According to DFT (PBEsol), Ca1 Sc1 Se1 Te1 (space group R3m) has an atomic volume of 24.5 Å3/atom.

According to r2SCAN meta-GGA, In1 N6 Y5 (space group P2/m) has a softest optical mode frequency at q = 0 (negative if unstable) of 90.36 cm-1.

According to WC, Ni1 Ru1 (space group Pm$\bar{3}$m) (in the unit cell of NiMn) has a net magnetic moment μ of 0.00 Bohr magnetons per atom.

According to DFT (PBEsol), Al4 In1 Ti5 (space group P4/mmm) has a K$_{0}$ of 118 GPa.

At the r2SCAN meta-GGA level, Ga3 Si1 Y6 Zn2 (space group I4mm) (in the unit cell of Mg$_{2}$Y$_{6}$Ga$_{3}$Si) shows a calculated E$_{g}$ of 0.00 eV.

According to MACE-MPA-0 (machine-learned potential), Au1 C2 Hf4 S1 (space group P$\bar{6}$m2) (remark: without LO-TO splitting) has a highest phonon wavenumber at q = 0 (without LO–TO splitting) of 439 cm-1.

Experiment gives Na1 O2 Sc1 (R-3m) a volume of 11.77 Å³/atom (diffraction). According to optB88-vdW, Na1 O2 Sc1 (space group I$\bar{4}$2d) has an atomic volume of 15.3 Å3/atom.

According to DFT (PBEsol), C1 Ge3 (space group R$\bar{3}$m) (in the unit cell of Si$_{3}$C) has a softest optical mode frequency at q = 0 (negative if unstable) of -47.53 cm-1.

At the SCAN level, Ga1 Sn1 V4 (space group P4/mmm) (in the unit cell of V$_{4}$GaGe) shows an electronic DOS in a window of about ±0.2 eV centered on the Fermi energy of 0.599 states/eV per atom.

At the r2SCAN meta-GGA level, MgCd2Te3 (space group Cmc21) (-0.75% uniaxial strain along [001]) shows a distance from magnesium to the furthest atom in its first coordination sphere of 2.795 Å and a mean transverse strain ε$_{trans}$ of 0.220 %.

At the B3LYP level, Al2 N1 P1 (space group Pmn2$_{1}$) (at 3 gigapascals) shows a calculated E$_{g}$ of 1.66 eV.

According to HSE06 hybrid DFT, Ir5 Nb1 (space group Cmmm) has an atomic volume of 14.4 Å3/atom.

At the DFT (PBEsol) level, V3 W1 (space group P4/mmm) shows an atomic volume of 13.6 Å3/atom.

At the MS1 level, Au2Pt (space group Immm) shows an atomic volume of 16.1 Å3/atom.

At the SevenNet-0 (machine-learned potential) level, L12 TiIr$_{3}$ (under biaxial strain of +2% in the (001) plane) shows a softest optical mode frequency at q = 0 (negative if unstable) of 68.05 cm-1.

At the PBE0-1/3 level, ReO3-type CaHfF$_{6}$ shows a calculated direct gap E$_{g}$,dir of 11.25 eV.